Computed values

Compound, Space group, System, Theory, Average volume per atom [A^3/atom], observed
Sr2TiSnO6, "Amm2, no. 38", -, PBEsol, 12.7, -
ordered AlAs0.75Sb0.25, "R3m, no. 160", under 4 GPa pressure, PBE, 23.7, -
BaPbTi2O6, "Fm-3m, no. 225", under 12 GPa pressure, PBEsol, 11.6, -
GeSi3O8, P312, P312 order with 50% unlike pairs, rigid-ion Morse (force field), 17.6, -
CoNiO3, "R-3, no. 148", "(0001) biaxial strain, ε = -1.5%", CHGNet 0.3.0 (machine-learned potential), 9.4, -
Fe7CoNi6, "P4/mmm, no. 123", uniaxially strained by +2.4% along [001], PBEsol, 10.8, -
antifluorite Li2Te, Fm-3m, at 2 GPa, r2SCAN, 21.6, Li2Te (Fm-3m) at ambient pressure: volume 22.93 Å³/atom (diffraction)
SnMgO2, "P21/m, no. 11", -, MACE-MPA-0+D3(BJ) (machine-learned potential), 15.6, -
ordered Sn0.5Ge0.5O2, "Cmmm, no. 65", uniaxially strained by +0.5% along [100], AM05, 11.2, -
LaScSi2O7, "C2, no. 5", -, MACE-MPA-0 (machine-learned potential), 13.1, -
Hf2ZrC3, Cmcm, -, PBE, 12.7, -
LaNi2Ge2, "I4/mmm, no. 139", uniaxially strained by -1% along [001], PBEsol, 16.8, -